hexagonal lutetium monotelluride (P6_3/mmc) by DFT-PBE -> volumetric mass density 9.070 g/cm³, avg. NN distance r_NN 3.041 Å, lattice constant a 4.071 Å, cell length c 7.718 Å, average Lu-site bond length (6 nearest neighbors) 3.041 Å
cubic elemental iron (Fm-3m) by PET-OMat-S (machine-learned potential) -> incompressibility 108 GPa [observed: Fe (Im-3m): bulk modulus 162 GPa (high-pressure X-ray diffraction)]
tetragonal rutile tin(IV) oxide, -0.8% uniaxial deformation along [001] by DFT-PBEsol (remark: doubtful) -> calculated lowest direct band-gap energy E_dir 1.061 eV [observed: SnO2 (P42/mnm): band gap 3.6 eV (n-type)]
ReO3-type tungstia by DFT-r2SCAN -> calculated lowest direct band-gap energy E_dir 2.037 eV [observed: WO3 (P21/c): smallest direct gap 3.5 eV (direct optical gap, photoelectrochemical)]
tetragonal BaCaHf2O6 (P4/mmm) by MACE-MPA-0 (machine-learned potential) -> V/N 14.3 Å³/atom
tetragonal LaMnSi (P4/nmm), ferromagnetic by DFT-PBEsol -> density of states within about 0.4 eV of the Fermi energy 0.854 states/eV per atom, spin polarisation in the vicinity of the Fermi level -46.44 %, largest on-site spin moment 1.792 μ_B [observed: LaMnSi (P4/nmm): ordered moment 3.27 μB (powder, for Mn, 1.4 K, neutron diffraction)]
monoclinic As2Ga3InN2 (Pm) by DFT-PBE -> lattice constant a 6.169 Å, b lattice parameter 3.708 Å, cell length c 6.461 Å, volumetric mass density 5.639 g/cm³, avg. NN distance r_NN 2.125 Å, β (conventional cell) 90.03 degrees
orthorhombic Mo3Se8W (Imm2) by r²SCAN+rVV10 -> calculated bandgap energy 0.86 eV